First-principles data

formula & symmetry & case & method & volume [Å³/atom] & experimental value \\
\hline
orthorhombic Fe$_{2}$CoPd$_{3}$Ni$_{2}$ & Pmmm & - & MACE-MPA-0 (machine-learned potential) & 13.1 & - \\
tetragonal CrCoAs & P4/nmm & +4.5% (001) biaxial strain & DFT (LDA) & 12.7 & - \\
hexagonal MoSeTe & P-6m2 & +1% (0001) biaxial strain & PBE+D3(BJ) & 22.2 & - \\
monoclinic WO$_{2}$ (tungsten dioxide) & P2$_{1}$/c & - & DFT-PBE & 10.2 & volume = 11.09 Å³/atom (diffraction) \\
tetragonal MnFe$_{5}$Ni$_{6}$ & P4/mmm & - & DFT-PBEsol & 10.7 & - \\
cubic MnAg$_{2}$Sn & Fm-3m & - & DFT-PBEsol & 17.6 & - \\
ZrTi3N4 & Cmmm & - & PET-MAD-S 1.6 (machine-learned potential) & 10.2 & - \\
cubic MnFePd$_{6}$ & Fm-3m & - & CHGNet 0.3.0 (machine-learned potential) & 14.9 & - \\
rhombohedral CoNiSi$_{4}$ & R-3m & +1.5% uniaxial strain parallel to [0001] & DFT (LDA) & 12.4 & - \\
rhombohedral La$_{2}$ScFeO$_{6}$ & R-3 & - & MACE-MPA-0 (machine-learned potential) & 13.0 & - \\
trigonal ordered MoS$_{1.5}$Se$_{0.5}$ & P3m1 & +0.5% uniaxial strain parallel to [11-20] & DFT (LDA) & 17.6 & - \\
MnTm2C2 & P4/mbm, tetragonal & - & DFT-PBE & 13.8 & - \\